Simulation summary

formula  space group  observed  functional  V/N [Å³ per atom]
rock-salt ScP  -  volume = 18.74 Å³/atom (diffraction)  LDA  17.6
ordered YSe0.75S0.25  Pm-3m  -  PBEsol  22.4